According to DFT (PBEsol), V₁₀B₄PbSi (I422) has an E_form of -0.5 eV/atom.
According to DFT (PBE), Ni₄HfZrSi₄ (Cmmm) (remark: doubtful: it includes the strain energy of another functional's geometry) has an E_form of -0.8 eV/atom.
According to DFT (r2SCAN), Li4B2O5 (C2/c) (remark: doubtful: it includes the strain energy of another functional's geometry) has an E_form of -2.4 eV/atom.
According to DFT (LDA), niobium phosphide (I4₁md) has an E_form of -1.1 eV/atom.
According to LAK, In₆PNAs₂Sb₂ (Cm) (remark: doubtful: it includes the strain energy of another functional's geometry) has an E_form of -0.2 eV/atom.
At the MACE-MPA-0+D3(BJ) (machine-learned potential) level, Sc8InGaAl2N12 (P-1) shows an E_form of -1.6 eV/atom.
According to DFT (LDA), HfZrS₂Te₂ (Pm) (remark: doubtful: it includes the strain energy of another functional's geometry) has an E_form of -1.2 eV/atom.
At the PBE+D3(BJ) level, a 2D sheet of alpha-titanium tribromide (1-layer slab) shows an E_form of -1.4 eV/atom.
According to PET-MAD-S 1.6 (machine-learned potential), Ge5Si (Imm2) has an E_form of 0.0 eV/atom.
At the PET-MAD-S 1.6 (machine-learned potential) level, La₄AgHgCu₂Sb₈ (I4̄2m) shows an E_form of -0.8 eV/atom.
At the DFT (PBE) level, a 2D sheet of 3R-gallium selenide (1-layer slab) (remark: doubtful: it includes the strain energy of another functional's geometry) shows an E_form of -0.6 eV/atom.
At the PET-OMat-S (machine-learned potential) level, Ti₃Cr₂N₅ (C2/m) shows an E_form of -1.2 eV/atom.
At the DFT (PBEsol) level, Be3La2P4 (P-6m2) (remark: doubtful: it includes the strain energy of another functional's geometry) shows an E_form of -0.6 eV/atom.
At the DFT (PBEsol) level, Pb₄SnSe₅ (R3̄m) shows an E_form of -0.5 eV/atom.
According to MACE-MPA-0 (machine-learned potential), Nb₆GaGe (Pm3̄) has an E_form of -0.3 eV/atom.
At the DFT (PBEsol) level, VNbN₂ (P6̄m2) shows an E_form of -1.3 eV/atom.
According to DFT (PBE), GaYO3 (R-3c) has an E_form of -2.6 eV/atom.
At the optB88-vdW level, a 2D sheet of PbSnO₂Cl₂ (Pc) (1-layer slab) (remark: doubtful: it includes the strain energy of another functional's geometry) shows an E_form of -1.3 eV/atom.
At the r²SCAN+rVV10 level, a 2D sheet of GeBi₂Te₄ (R3̄m) (1-layer slab) (remark: doubtful: it includes the strain energy of another functional's geometry) shows an E_form of -0.2 eV/atom.
At the PET-OMAD-S (machine-learned potential) level, In₃AlGa₂Sb₆ (C2) shows an E_form of -0.1 eV/atom.
At the PET-OMat-S+D3(BJ) (machine-learned potential) level, PbCl2-type barium chloride shows an E_form of -2.9 eV/atom. In the lab, BaCl2 (Pnma) shows a formation enthalpy of -858.5 kJ/mol (298 K, experimental value from the JANAF tables).
According to r²SCAN+D3(BJ), Sc₂Ta₂GaAs (F222) (remark: doubtful: it includes the strain energy of another functional's geometry) has an E_form of -0.6 eV/atom.
At the RPBE level, WTiC2 (P-6m2) (remark: doubtful: it includes the strain energy of another functional's geometry) shows an E_form of -0.4 eV/atom.
According to DFT (r2SCAN), Ba₄Zr₂SnPbO₁₂ (I4/mmm) has an E_form of -2.9 eV/atom.
At the DFT (PBEsol) level, Sr₂HfSnO₆ (Pmna) shows an E_form of -2.9 eV/atom.
At the PET-OMAD-S (machine-learned potential) level, SiGe7 (R3) shows an E_form of 0.1 eV/atom.
At the DFT (LDA) level, ZrTiN (Pmn21) shows an E_form of -1.6 eV/atom.
According to DFT (LDA), yttrium chloride (C2/m) (remark: doubtful: it includes the strain energy of another functional's geometry) has an E_form of -2.5 eV/atom. Experiment gives it a formation enthalpy of -982 kJ/mol (298 K).
According to SevenNet-l3i5 (machine-learned potential), PdNiAuAg (Cm) has an E_form of 0.0 eV/atom.
At the revPBE level, Fe₂PtPdNi₈ (Pm) (remark: doubtful: it includes the strain energy of another functional's geometry) shows an E_form of -0.1 eV/atom.
At the DFT (PBE) level, Sc2PBrCl2 (P4/mmm) shows an E_form of -1.5 eV/atom.
According to MACE-MPA-0 (machine-learned potential), Al₂ScGaN₄ (Cm) has an E_form of -1.1 eV/atom.